Calculated properties

| formula | space group | system | experiment | theory | remark | theoretical Eg [eV] |
|---|---|---|---|---|---|---|
| Hf2Ti2C3 | #139 | lattice fixed to that of Hf2Mo2C3 | - | PBEsol | - | 0.0 |
| GaAl2N3 | P-3m1 | +2% uniaxial strain along [11-20], other dimensions held | GaAl2N3 (alloy, P63mc): band gap = 4.87 eV (film, optical transmittance and reflectance) | B1WC | - | 3.9 |
| Ba2MgCdZn2Se6 | #12 | ε_biax = -0.8% in the (010) plane | - | DD-RSH-CAM | - | 3.2 |
| BrCl | Cmcm | - | - | rVV10 | doubtful: it relaxed to a cell whose proportions differ from the given one's by over 8% | 1.5 |